DFT results

| compound | space group | observed | functional | remark | formation energy [eV atom⁻¹] |
|---|---|---|---|---|---|
| TiMo | Cmmm | - | DFT-PBEsol | doubtful: it includes the strain energy of another functional's geometry | -0.09 |
| TaNbSe8I | I422 | - | MACE-MPA-0 (machine-learned potential) | - | -0.59 |
| ZnO | - | formation enthalpy = -350.5 kJ/mol (wurtzite, 298.15 K) | DFT-PBE | doubtful: it includes the strain energy of another functional's geometry | -1.41 |
| CdHgS2 | Pmn21 | - | DFT-r2SCAN | doubtful | -0.49 |
| NbWSi4 | Cmmm | - | DFT-PBE | doubtful: it includes the strain energy of another functional's geometry | -0.40 |
| ZrTiSe4 | P2/m | - | DFT (LDA) | doubtful: it includes the strain energy of another functional's geometry | -1.23 |
| Al5In3Ga4As12 | P1 | - | DFT-r2SCAN | doubtful: it includes the strain energy of another functional's geometry | -0.49 |
| NbAl | Cmmm | - | DFT-PBEsol | - | -0.27 |
| KScHfSnO6 | Pm | - | PW91 | - | -2.56 |
| Al2SiO5 | Pnnm | formation enthalpy = -2590 kJ/mol (298.15 K, solution calorimetry and heat capacities) | LAK | doubtful: it includes the strain energy of another functional's geometry | -3.25 |
| BeGeAs2 | R3m | - | DFT-r2SCAN | doubtful: it includes the strain energy of another functional's geometry | -0.19 |
| LaAgOS | P4/nmm | - | DFT-PBE | doubtful: it includes the strain energy of another functional's geometry | -1.96 |
| Zn2InAl2GaO8 | Cm | - | MACE-MPA-0+D3(BJ) (machine-learned potential) | - | -2.25 |
| YScTa2O8 | P1 | - | DFT (LDA) | doubtful: it includes the strain energy of another functional's geometry | -3.58 |
| Ti2RuAl | P4/mmm | - | DFT-PBE | doubtful: it includes the strain energy of another functional's geometry | -0.49 |
| Hf3W3C5 | Cm | - | LAK | doubtful: it includes the strain energy of another functional's geometry | -0.47 |